Computed values

Task: estimate the r2SCAN+D4 result for CSe2 (space group No. 136).
Answer: V/N 31.2 Å^3/atom

Task: estimate the GAM result for the potassium iridium telluride KIrTe2 (space group No. 164).
Answer: V/N 29.6 Å^3/atom

Task: estimate the MACE-MPA-0 (machine-learned potential) result for the magnesium mercury sulfide MgHg2S3 (space group No. 9) (-2.4% strain applied along the [010] axis).
Answer: V/N 25.5 Å^3/atom

Task: estimate the PET-OMat-S (machine-learned potential) result for In3GaSbAs3 (space group R3m) (at 4 GPa).
Answer: V/N 27.7 Å^3/atom

Q: What does SevenNet-0 (machine-learned potential) give for Cr2Fe3Sn3 intermetallic (space group No. 47)?
A: The V/N is 15.4 Å^3/atom.

Experiment gives CrB2 (P6/mmm) a volume of 7.82 Å³/atom (diffraction).
Task: estimate the PBEsol result for CrB2 (space group R-3m).
Answer: V/N 7.7 Å^3/atom

Q: What does HSE06 give for the indium gallium aluminum arsenide In2Ga3Al3As8 (space group No. 156) (ordering with P3m1 symmetry, 30% of pairs unlike)?
A: The V/N is 24.2 Å^3/atom.

Task: estimate the HSE06 result for Ba3SrGe2O6 (space group P-3m1) (-1% biaxial strain in the (10-10) plane).
Answer: V/N 18.5 Å^3/atom

Q: What does PBEsol give for Co2BC (space group No. 187)?
A: The V/N is 8.0 Å^3/atom.

Q: What does PET-MAD-S 1.6 (machine-learned potential) give for La4RhAg3 intermetallic (space group No. 25)?
A: The V/N is 27.3 Å^3/atom.

In the lab, C10H20N6NiO8S2 (P-1) at ambient pressure shows a volume of 9.36 Å³/atom (293 K, diffraction).
Task: estimate the LDA result for C10H20N6NiO8S2 (space group No. 2) (P = 2 GPa) (remark: doubtful: the cell isn't fully relaxed).
Answer: V/N 7.9 Å^3/atom

When unstrained La2Sb (I4/mmm) is measured, the volume is 32.32 Å³/atom (diffraction).
Task: estimate the PBEsol result for the lanthanum antimonide La2Sb (space group No. 139) ((001) in-plane biaxial strain of +3.6%).
Answer: V/N 32.9 Å^3/atom

Q: What does PET-OMAD-S (machine-learned potential) give for Ba4Sn intermetallic (space group No. 87) (remark: doubtful: it relaxed to a cell whose proportions differ from the given one's by over 8%)?
A: The V/N is 51.0 Å^3/atom.

Task: estimate the PET-MAD-S 1.6 (machine-learned potential) result for Ba3Mg3CdAu4 intermetallic (space group No. 8).
Answer: V/N 26.9 Å^3/atom

Q: What does r2SCAN+D3(BJ) give for C12Br8N4S2 (space group C2/m)?
A: The V/N is 18.5 Å^3/atom.

Task: estimate the PBEsol result for Pt7Ni intermetallic (space group No. 225) (AFM, alternating (001) planes).
Answer: V/N 14.6 Å^3/atom

Task: estimate the LAK result for Ga7N2P5 (space group I-4m2).
Answer: V/N 18.0 Å^3/atom

Q: What does PBEsol give for LaSn (space group Pm-3m)?
A: The V/N is 29.7 Å^3/atom.

Task: estimate the PBEsol result for Pd2Ni intermetallic (space group No. 62) (AFM, alternating (010) planes).
Answer: V/N 13.3 Å^3/atom

In experiments on NbSe2 (P-6m2), the volume is 21.56 Å³/atom (diffraction).
Task: estimate the r2SCAN+D3(BJ) result for 1T-NbSe2.
Answer: V/N 21.9 Å^3/atom

Q: What does r2SCAN+rVV10 give for Ge8SiC7 (space group No. 156) ((0001) in-plane biaxial strain of +1.6%)?
A: The V/N is 14.0 Å^3/atom.

Measurements on unstrained TiRh (P4/mmm) find a volume of 14.60 Å³/atom (diffraction).
Task: estimate the PET-MAD-S 1.6 (machine-learned potential) result for L10 TiRh (-1.5% strain applied along the [001] axis).
Answer: V/N 14.8 Å^3/atom

Q: What does r2SCAN+D3(BJ)-ATM give for C2H6Hg (space group No. 14)?
A: The V/N is 10.8 Å^3/atom.

Q: What does SCAN give for the tungsten germanide WGe2 (space group No. 180)?
A: The V/N is 14.8 Å^3/atom.

Q: What does PET-MAD-S 1.6 (machine-learned potential) give for Ni2SiGe (space group No. 225) (P = 12 GPa)?
A: The V/N is 11.0 Å^3/atom.

Task: estimate the r2SCAN+rVV10 result for ScCoBC (space group No. 26).
Answer: V/N 10.9 Å^3/atom

Task: estimate the rev-vdW-DF2 result for the zirconium tin sulfide ZrSn2S6 (space group No. 162) (ordering with P-31m symmetry, 33% of pairs unlike).
Answer: V/N 22.9 Å^3/atom

Q: What does PBEsol give for Na5AgAs2S8 (space group No. 6) (-0.75% strain applied along the [010] axis)?
A: The V/N is 25.3 Å^3/atom.

Task: estimate the r²SCAN result for the titanium tantalum germanide TiTa2Ge6 (space group No. 21).
Answer: V/N 15.9 Å^3/atom

Q: What does PBEsol give for LiNbRhGa (space group F-43m)?
A: The V/N is 14.0 Å^3/atom.

Measurements on C2H7N3O2 (P-1) at ambient pressure find a volume of 7.98 Å³/atom (293 K, diffraction).
Task: estimate the HSE06+D3(BJ) result for C2H7N3O2 (space group No. 2) (P = 1 GPa).
Answer: V/N 7.5 Å^3/atom

Q: What does PBEsol give for Sc2Au4Cd3 intermetallic (space group No. 164)?
A: The V/N is 18.6 Å^3/atom.